rutile chromium(IV) oxide (P42/mnm) | r2SCAN | cohesive energy E_coh: 5.24 eV per atom; vs observed: cohesive energy 5.16 eV per atom
Mn3Ta2O8 (I41/a), DFT+U geometry obtained with the r2SCAN functional | r2SCAN with its own U and V | theoretical band gap: 4.2 eV
CeCu2Si2 (I4/mmm) | B3LYP | net magnetization: 0.2 μ_B/atom
orthorhombic zinc monoantimonide (Pbca) | rVV10 | G_iso: 26.8 GPa | E (polycrystalline average): 67.2 GPa | isotropic transverse contraction ratio: 0.256 | C11: 74.5 GPa | C12: 28.8 GPa | C13: 30.1 GPa; vs observed: shear modulus 30.6 GPa (polycrystal, 295 K, from ultrasonic speeds and density), Young's modulus 80.6 GPa (single crystal, 300 K, Hill average of ultrasonic elastic constants), Poisson's ratio 0.253 (single crystal, 300 K, Hill average of ultrasonic elastic constants)
rock-salt KBr (Fm-3m) | LAK | C33: 48.0 GPa | C44: 5.4 GPa | C66: 5.4 GPa; vs observed: C44 5.05 GPa (single crystal, 293 K, ultrasonic)
LiAlSi2O6 (C2/c) | AM05 | volume: 10 Å3/atom; vs observed: volume 9.72 Å³/atom (diffraction)
ZrPt (Cmcm) | vdW-DF-cx | formation energy from the elements: -1.1 eV per atom; vs observed: formation enthalpy -190 kJ/mol
trilithium borate (P21/c) | r2SCAN+D3 | volume: 8 Å3/atom; vs observed: volume 8.74 Å³/atom (diffraction)
Cs2Ba3(P2O7)2 (P212121), r2SCAN-optimized structure | mBJ | theoretical band gap: 7.6 eV
CsBiGeS4 (P21/c) | HSE06 | lattice parameter along the a axis: 6.703 angstrom | b-axis length: 7.067 angstrom | unit-cell parameter c: 19.464 angstrom | unit-cell angle β: 111.91 °
iron(II) chromite (Fd-3m) | BLYP | bulk modulus B0: 167 GPa; vs observed: bulk modulus 203.3 GPa (chromite, spinel, single crystal, 298 K, adiabatic)
Li2In2SiS6 (Cc), on the r2SCAN structure | r2SCAN with independent particles and HSE06's gap, where absorption reaches 1 per μm | theoretical optical gap: 3.53 eV; vs observed: band gap 3.61 eV
CsLaP4O12 (P21), r2SCAN-optimized structure | DD-RSH-CAM with spin-orbit coupling | theoretical band gap: 10.1 eV
Ba2BiInSe5 (Cmc21), r2SCAN+rVV10 optimized structure | evGW0 | theoretical Eg^dir: 2.48 eV
CdI2-type manganese diiodide | LDA | theoretical band gap: 1.0 eV; vs observed: MnI2 (P-3m1): band gap 4.4 eV (film, 1 layer, scanning tunnelling microscopy and spectroscopy)
delta-erbium sesquisulfide | r2SCAN+D3 | volume: 23 Å3/atom; vs observed: volume 22.95 Å³/atom (diffraction)